Calculated properties

8H-SiC (P63mc), started as P63mc by PET-MAD-S 1.6 (machine-learned potential) → elastic tensor component C$_{44}$ 149.2 GPa, Poisson's ratio (Hill) 0.172, Vickers hardness (empirical model) 25.97 GPa, polycrystalline P-wave velocity 11.62 km/s, speed of sound (shear waves, polycrystal) 7.312 km/s, elastic Debye temperature θ$_D$ 1100 K; vs measured: SiC (alpha, P63mc): Poisson's ratio = 0.14 (ceramic, 298 K, hot-pressed); SiC (phase not stated): Vickers hardness = 2600 kgf/mm², longitudinal speed of sound = 11400 m/s, transverse speed of sound = 7485 m/s (ceramic), Debye temperature = 1200 K (298 K)
ordered Sc$_{0.5}$Al$_{0.5}$N (P4/mmm), -2% (110) biaxial strain by DFT-PBE (remark: without LO-TO splitting) → top zone-centre optical mode 662 cm-1
double perovskite NbScBa$_2$O$_6$ by GW (G0W0 from PBE) → calculated minimum direct energy gap 4.125 eV
C54-TiSi$_2$, [100] axis strained uniaxially by +1.5% by DFT-PBE → longest Ti bond length in the first coordination shell 2.788 angstrom, average transverse strain -0.211 %
Ni2SeTe, sheet by DFT-PBEsol → unit cell dimension a 3.535 angstrom, mean nearest-neighbour distance 2.375 angstrom, thickness d from the bottommost to the topmost atom 3.316 angstrom
4H-ZnS by DFT-PBE (remark: without LO-TO splitting) → top zone-centre optical mode 324 cm-1; vs measured: ZnS (F-43m): highest zone-centre phonon = 277 cm⁻¹ (Raman scattering at room temperature)
VW3 (Cmmm), +2.4% biaxial strain in the (010) plane, other dimensions held by DFT-PBEsol → average DOS within approximately ±0.2 eV of the Fermi level 0.506 states/eV per atom, Fermi-surface average of v$_F$ 5.714 10⁵ m/s, elastic strain energy 33.14 meV per atom, half-trace of the in-plane stress tensor (compression negative) 13.92 GPa
CdZnHg$_3$SeTe$_4$ (Cm), (010) biaxial strain, ε$_∥$ = +2.4%, ε$_⊥$ = 0 by DFT-PBE → mean nearest-neighbour distance 2.780 angstrom, shortest Se–neighbor distance in the first coordination shell 2.750 angstrom, longest Se bond length in the first coordination shell 2.792 angstrom
Pd$_3$CoSi$_4$ (Pm), -1.2% (001) biaxial strain by DFT-PBEsol → longest Si bond length in the first coordination shell 2.806 angstrom, lattice strain Δd/d$_0$ of the (001) planes 1.271 %
Mo$_4$Te$_3$ (R$\bar{3}$m) by DFT (LDA) → ΔH$_f$ 0.47 eV/atom
ZrSe$_2$, free-standing 2D crystal by DFT-HSE06 → electron affinity 4.94 eV
GaMn$_3$P (Pm$\bar{3}$m) by DFT-PBE (remark: not the ground state) → mass per unit volume 5.230 g/cm³, mean nearest-neighbour distance 2.374 angstrom, unit cell dimension a 4.385 angstrom, mean bond length between the P site and its 6 nearest neighbours 2.192 angstrom
ordered Sn$_{0.25}$Ge$_{0.375}$Si$_{0.375}$ (Cm), uniaxial [100] strain of +1%, laterally clamped by vdW-DF2 → average DOS within approximately ±0.2 eV of the Fermi level 0.071 states/eV per atom, elastic strain energy 0.874 meV per atom, σ$_{uniaxial}$ (tensile > 0) 0.956 GPa
NbTa$_2$C$_3$ (P$\bar{6}$) by DFT-PBEsol → average DOS within approximately ±0.2 eV of the Fermi level 0.613 states/eV per atom
Al$_8$Mn$_4$Lu (I4/mmm), at a pressure of 8 GPa by optB86b-vdW → average DOS within approximately ±0.4 eV of the Fermi level 0.604 states/eV per atom
SnGe3Si2N8 (Pm), +0.8% uniaxial strain along [100] by DFT-PBEsol → longest Si bond length in the first coordination shell 1.806 angstrom, average transverse strain -0.317 %
Fe$_2$GdHo$_2$Ge$_7$ (Amm2) by PBE+U → ΔH$_f$ -0.54 eV/atom
siderite (FeCO3) (R-3c) by DFT-r2SCAN (remark: not the ground state) → mass per unit volume 4.013 g/cm³, mean nearest-neighbour distance 1.459 angstrom, unit cell dimension a 4.691 angstrom, lattice parameter c 15.09 angstrom, mean bond length between the Fe site and its 6 nearest neighbours 2.127 angstrom; vs measured: density = 3.94 g/cm³ (siderite), a = 4.693, c = 15.386 Å (siderite)
NbO (Pm$\bar{3}$m) by r²SCAN+rVV10 → volume 12.4 Å3/atom; vs measured: volume = 12.44 Å³/atom (diffraction)
rock-salt CsCl (Fm$\bar{3}$m) by r²SCAN+D3(BJ) → Poisson's ratio (Hill) 0.323, polycrystalline P-wave velocity 2.684 km/s, speed of sound (shear waves, polycrystal) 1.373 km/s, elastic Debye temperature θ$_D$ 131.9 K; vs measured: CsCl (CsCl type, Pm-3m): longitudinal speed of sound = 2.82 km/s (286 K, Hill average from single-crystal constants, ultrasonic pulse), transverse speed of sound = 1.586 km/s (298 K, Hill average from single-crystal constants, ultrasonic pulse); CsCl (Pm-3m): Poisson's ratio = 0.27, Debye temperature = 175 K (from measurements near half the Debye temperature)
MgSiN$_2$ (P3m1) by PET-OMat-S (machine-learned potential) → elastic tensor component C$_{44}$ 64.79 GPa, Poisson's ratio (Hill) 0.257, polycrystalline P-wave velocity 9.253 km/s, speed of sound (shear waves, polycrystal) 5.295 km/s, elastic Debye temperature θ$_D$ 785.3 K; vs measured: MgSiN2 (Pna21): Poisson's ratio = 0.237 (ceramic), longitudinal speed of sound = 10.33 km/s (polycrystal), transverse speed of sound = 5.99 km/s (polycrystal), Debye temperature = 900 K (polycrystal, from elastic constants)
MnCo3 (P-6m2) by SevenNet-0 (machine-learned potential) → volume 10.4 Å3/atom
rock-salt PbS by DFT-r2SCAN → harmonic mean of the directional hole effective masses 0.150 m_e, melting point 1328 K; vs measured: hole mass = 0.1 m_e (approximate), melting point = 1400 K (congruent)
WSnO$_5$ (Pmn2$_1$) by DFT-PBEsol → calculated minimum direct energy gap 1.139 eV
CdPb$_3$SSe$_3$ (R3m), +1% (0001) biaxial strain by DFT-PBEsol → calculated minimum direct energy gap 0.316 eV
ZnCd$_2$CaO$_4$ (Pm) by DFT-PBE → calculated minimum direct energy gap 0.708 eV
TaSnTiTe$_6$, free-standing 2D crystal by DFT (LDA) (remark: doubtful) → vacuum work function 4.98 eV
BeGeAs2 (R3m) by DFT-PBE → Fermi-level density of states 0.043 states/eV per atom
alpha-LiAlO2 (R-3m), -1% biaxial strain in the (0001) plane by SevenNet-0 (machine-learned potential) (remark: without LO-TO splitting) → top zone-centre optical mode 680 cm-1
CdBaPF (P4/nmm) by PET-MAD-S 1.6 (machine-learned potential) → ΔH$_f$ -2.07 eV/atom
MoReO$_6$ (P4mm), uniaxial [100] strain of +3%, laterally clamped by DFT (LDA) → calculated band gap 0.00 eV
cubic AlLaO$_3$ by PBE+D3 → calculated minimum direct energy gap 3.624 eV; vs measured: AlLaO3 (R-3c): band gap = 5.6 eV (single crystal, optical measurement)